Within r2SCAN+rVV10, Zr2PdGe (space group P2_1/m) is found to have a magnetization M of 0.00 Bohr magnetons per atom.
brannerite-type MgV2O6 was studied in r2SCAN, where its cell volume per atom equals 11.2 Å^3/atom. When it is measured, the volume is 11.28 Å³/atom (diffraction).
Within r2SCAN, SrHgGe (space group P6_3mc) is found to have a calculated energy gap of 0.00 eV.
Zn16AuSi15O48 (space group P1) was studied in r2SCAN (remark: the magnetic order is undecided), where its maximum local magnetic moment equals 0.33 Bohr magnetons, its spontaneous magnetization equals 0.01 T and its energy of the lowest non-ferromagnetic order relative to the ferromagnetic state equals 0.0 meV per magnetic atom.